Compound, Space group, Case, Theory, Remark, Result, lab value
CsTlCdTiO4, I-4, -, HSE, -, volume per atom 19 Å³/atom, -
InGa₂PSb₂, Cm, "(010) facet, 8.5 Å film", HSE, -, ionization energy 5.1 eV, -
WRhPt3Ni, Cmcm, "(110) surface, 8.1 Å film", GGA-PBEsol, -, calculated band gap 0.0 eV, -
ordered CdSe₀.₇₅Te₀.₂₅, R3m, "(112̄0) facet, 10.9 Å film", r²SCAN, -, electron affinity 4.2 eV, -
Mo₂P₃, P6̄m2, "As at the P position (As_P) (6-fold site), 1 in 21", r²SCAN, -, lattice constant a 3.321 Å; c 8.215 Å; average bond length at the dopant site (6 nearest neighbors) 2.521 Å; per-atom volume change ΔV/V_0 0.711 %, -
MnAlF₅, Cmcm, "Fe at the Mn position (Fe_Mn), 1 in 6", PBEsol+DMFT, -, maximum PM-phase persistent d-shell moment 4.924 Bohr magnetons; largest equal-time local magnetic moment of any d shell 4.932 Bohr magnetons, -
Fe₂Sn₁₃, P1̄, "(100) facet, 13.6 Å film", HSE, -, calculated band gap 0.0 eV, -
WC-type vanadium(III) nitride, -, -, r²SCAN, -, volume per atom 9 Å³/atom, "VN (Fm-3m): volume 8.82 Å³/atom (293 K, diffraction)"
Ni₃Si₄, R3̄m, "(112̄0) facet, 9.0 Å film", HSE, doubtful: it includes the strain energy of another functional's geometry, surface energy 1.7 J m-2, -
In₄GaTe₃Se₂, R3̄m, "(112̄0) facet, 6.3 Å film", PET-OMat-S (machine-learned potential), doubtful: the cell's symmetry or starting geometry may have kept it from a lower structure, surface energy 0.2 J m-2, -
Mg₂V₂O₇ (magnesium pyrovanadate), C2/c, "neutral vanadium vacancy (Vac_V), 44-atom cell", r2SCAN+D3(BJ)-ATM, -, total spin magnetic moment of the cell 1 Bohr magnetons; highest spin moment of any atom 0.349 Bohr magnetons, -
Ba₄In₂O, I4₁/amd, "Bi at the In position (Bi_In), 1 in 8", GGA-PBEsol, -, substitution energy -0.8 eV, -
Au₈ZnAl₂, P1̄, "(001) facet, 6.6 Å film", GGA-PBEsol, -, E_vac − E_F 4.8 eV, -
Ru₄Co₄Ni₃Rh, Fmm2, -, GGA-PBEsol, -, crystal density 10.81 g/cm³; average nearest-neighbor distance 2.444 Å; lattice constant a 5.155 Å; b lattice parameter 7.214 Å; c 15.18 Å; mean nearest-neighbour (NN) distance of nickel for a coordination number of 12 2.545 Å, -
L12-ordered Au₃Cu, -, "Ge at the Cu position (Ge_Cu), 1 in 8", GGA-PBEsol, -, substitution energy 0.5 eV, -
Y₆Ga₂Al, P6̄2m, "(101̄0) facet, 6.7 Å film", GGA-PBEsol, -, average DOS within approximately ±0.2 eV of the Fermi level 1.447 states/eV per atom, -
Mg₂Ga, P6₃/mmc, "(0001) facet, 7.2 Å film", HSE, -, calculated band gap 0.0 eV, -
SrIr₄Zn₈, C2/m, -, r2SCAN+SOC, -, average DOS within approximately ±0.4 eV of the Fermi level 0.403 states/eV per atom, -
SrMg₂Y, P4/mmm, "(110) facet, 5.6 Å film", optB88-vdW, -, calculated band gap 0.0 eV, -
Ti₄GaC₂S, P6̄m2, "neutral S-on-C antisite defect (S_C), 32-atom cell, from the pure elements", GGA-PBEsol, -, formation energy E_f 0.0 eV, -
Ta₂Ru₅Al₃, P1̄, -, HISS, -, average DOS within approximately ±0.4 eV of the Fermi level 0.291 states/eV per atom, -
Y₆Au₅Sn, Cmmm, "(010) facet, 15.2 Å film", HISS, -, calculated band gap 0.0 eV, -
Ag₅In₃, P3m1, "neutral Ag vacancy (V_Ag) (site 4 of 5), 32-atom cell", GGA-PBEsol, -, average DOS within approximately ±0.4 eV of the Fermi level 0.327 states/eV per atom, -
Pd₂Sn₃, P6₃/mmc, "Ag at the Pd position (Ag_Pd), 1 in 12", HSE, -, substitution energy 1.6 eV, -
CoAl₁₂, Im3̄, -, MACE-MPA-0 (machine-learned potential), without LO-TO splitting, highest optical phonon frequency at Γ 321 1/cm, -
LaNi₂Ga, R3̄m, "(112̄0) facet, 12.4 Å film", HSEsol, -, E_vac − E_F 3.5 eV, -
RbFeO₆I, P312, "neutral Ar in an interstitial position (Arᵢ), 27-atom cell", HSE, -, calculated maximum bandgap in the neighbourhood of the Fermi energy 3.170 eV; calculated HOMO-LUMO gap 3.170 eV; total spin magnetic moment of the cell 6 Bohr magnetons; highest spin moment of any atom 1.867 Bohr magnetons, -
zeta′-Au₅Sn, -, -, optPBE-vdW, -, average DOS within approximately ±0.2 eV of the Fermi level 0.274 states/eV per atom, -
BaLaPd₂Ga₂, P3̄m1, "Co at the Pd position (Co_Pd), 1 in 8", r²SCAN, -, lattice constant a 4.440 Å; c 8.671 Å; average bond length at the dopant site (3 nearest neighbors) 2.428 Å; per-atom volume change ΔV/V_0 -1.442 %, -
La₂Cu₃Ga₆, P31m, "neutral Ga vacancy (V_Ga) (3-fold site), 33-atom cell, from the pure elements", HSE, doubtful: it includes the strain energy of another functional's geometry, formation energy E_f 1.9 eV, -
Ru₂Co₂CuAl₅, P4/mmm, "(110) facet, 4.2 Å film", GGA-PBEsol, -, average DOS within approximately ±0.2 eV of the Fermi level 1.194 states/eV per atom; spin polarization ratio near the Fermi energy -41.22 %; highest spin moment of any atom 0.630 Bohr magnetons, -
Ba₂SrAu, P4/mmm, "Cs at the Ba position (Cs_Ba), 1 in 16", HISS, -, average DOS within approximately ±0.4 eV of the Fermi level 0.907 states/eV per atom, -